First-principles data

We ran r²SCAN on NiGe (space group P213) and found that its ΔH<sub>f</sub> is -0.08 eV per atom.
We ran r²SCAN on W2Ge3Si (space group P4mm) and found that its modulus of rigidity is 168 GPa and its tensile modulus is 394 GPa.
When TiFe<sub>2</sub>Co<sub>2</sub>Ni (100) (space group P4/nmm) is calculated with r²SCAN, the surface energy per unit area is 2.32 J/m^2.
We ran r2SCAN+U on NiAlCrGeO<sub>6</sub> (01-12) (space group R3) (remark: may be polar) and found that its surface energy per unit area is 1.78 J/m^2.
When Sc<sub>13</sub>Ge<sub>16</sub> (space group Cmcm) is calculated with r²SCAN, the average volume per atom is 19.0 Å³ per atom.
We ran r²SCAN on Cu<sub>6</sub>Al<sub>19</sub>S<sub>32</sub> (102) (space group P-42m) (remark: perhaps lowered by a distortion) and found that its surface energy per unit area is 0.63 J/m^2.
When the (100) surface of Li2HgCl4 (space group Fd-3m) is calculated with HSE06, as a correction to r2SCAN+rVV10 (remark: about 0.5 eV more on a face of like energy), the ionisation potential at the HSE06 level is 8.18 eV and the EA (HSE06, most stable surface) is 4.41 eV.
When chalcopyrite MgSiAs<sub>2</sub> is calculated with r2SCANh, the calculated band gap E<sub>g</sub> is 1.95 eV. As measured, it has a band gap of 1.83 eV.
We ran PBEsol against the same mixture relaxed again on tetragonal YC2 (space group I4/mmm) (compare: mixture) and found that its energy above the competing phase assemblage at the GGA-PBEsol level is 72 meV per atom.
When the (112) surface of LiZnGaAs2 (space group P-4m2) is calculated with r2SCAN+rVV10, the surface energy per unit area is 0.69 J/m^2.
When MnAl<sub>7</sub>Nb<sub>8</sub>O<sub>31</sub>F (space group Cm) is calculated with r²SCAN, the ΔH<sub>f</sub> is -3.03 eV per atom.
We ran the study of a defect (r2SCAN, against HSE06's band edges) on H at an interstitial site in Ba<sub>2</sub>LaZr<sub>3</sub>AsO<sub>8</sub> (space group Pmma) and found that its E<sub>form</sub> (mid-gap Fermi level, growth conditions favoring the defect) is 1.04 eV.
When Ni<sub>5</sub>Rh<sub>2</sub>Ga (space group P4/mmm) is calculated with r²SCAN, the crystal density is 9.99 g cm⁻³, the formation energy with respect to competing phases is 77 meV per atom, the cohesive energy is 4.75 eV per atom and the density of states at the Fermi level is 0.44 per eV per atom.
When Cu<sub>4</sub>Ti<sub>3</sub>O<sub>8</sub> (space group R-3m) is calculated with r²SCAN, the modulus of rigidity is 52 GPa and the tensile modulus is 140 GPa.
When Sr2MnGe3(PO4)6 (space group P-1) is calculated with r2SCANh, the average volume per atom is 11.8 Å³ per atom.
We ran the study of a defect (r2SCAN, against HSE06's band edges) on Mg at the Sc position in ScIrS<sub>3</sub> (space group R-3) and found that its dopant defect formation energy with E<sub>F</sub> at the centre of the gap is 0.22 eV.
When G-phase Hf<sub>6</sub>Pd<sub>16</sub>Si<sub>7</sub> is calculated with r²SCAN, the calculated band gap E<sub>g</sub> is 0.00 eV.
We ran r²SCAN on Zr<sub>2</sub>TiO<sub>6</sub> (space group P4<sub>2</sub>/mnm) and found that its bulk elastic modulus is 220 GPa.
We ran r2SCAN+U on MgNiP2O7 (space group C2) and found that its net magnetic moment μ is 0.00 μB per atom.
When Hf<sub>5</sub>Ti<sub>8</sub>Se<sub>12</sub>S<sub>14</sub> (space group P-3m1) is calculated with r2SCAN+rVV10, the average volume per atom is 21.7 Å³ per atom.
We ran r²SCAN on CeSi<sub>2</sub> (space group I4<sub>1</sub>/amd) (NM calculation) and found that its modulus of rigidity is 45.5 GPa and its tensile modulus is 118 GPa.
We ran r2SCAN with spin-orbit coupling on Fr<sub>2</sub>O (space group R-3m) and found that its r2SCAN Rashba fraction of the CBM spin texture is 0.00 % and its valence-band-edge valley splitting calculated with r²SCAN is 0.000 meV.
We ran r2SCAN+rVV10, averaged at 300 K on Mg11CdZn12O24 (space group P-3m1) and found that its mean hole effective mass m<sub>h</sub>* is 3.10 m0.
We ran r²SCAN on the (21-30) surface of Ti2TaO3 (space group P-62m) and found that its surface energy per unit area is 1.39 J/m^2.
We ran HSE06+D3 on ordered LiGa<sub>0.5</sub>Al<sub>0.5</sub>TeSe (space group Pc) and found that its calculated band gap E<sub>g</sub> is 2.85 eV.
When La<sub>2</sub>GaIrO<sub>6</sub> (space group P2<sub>1</sub>/c) is calculated with r²SCAN, the average volume per atom is 12.3 Å³ per atom.
We ran r2SCAN+rVV10 on Hf<sub>2</sub>Si<sub>2</sub>Te<sub>3</sub>S<sub>4</sub> (space group P-1) and found that its average volume per atom is 28.1 Å³ per atom.
We ran HSE on TlSe-type TlInS<sub>2</sub> (space group I4/mcm) and found that its calculated band gap E<sub>g</sub> is 1.49 eV. In experiments on TlInS2 (C2/c), the band gap is 2.2 eV (indirect).
We ran r2SCAN, against HSE06's band edges on H at an interstitial site in anti-ReO3 Cu<sub>3</sub>N and found that its formation energy of H_i⁺ at the VBM is 1.79 eV.
We ran GGA-PBEsol on Ti<sub>3</sub>MoGa<sub>4</sub> (space group I4/mmm) and found that its net magnetic moment μ is 0.00 μB per atom.
We ran HSE on Nd<sub>6</sub>O<sub>7</sub>Se<sub>2</sub> (space group P-3m1) (remark: 4f levels left out) and found that its calculated band gap E<sub>g</sub> is 3.17 eV.
We ran r2SCAN+rVV10 on In<sub>4</sub>Al<sub>5</sub>Sb<sub>9</sub> (space group I-4m2) and found that its crystal density is 4.95 g cm⁻³, its formation energy with respect to competing phases is 9 meV per atom and its cohesive energy is 3.24 eV per atom.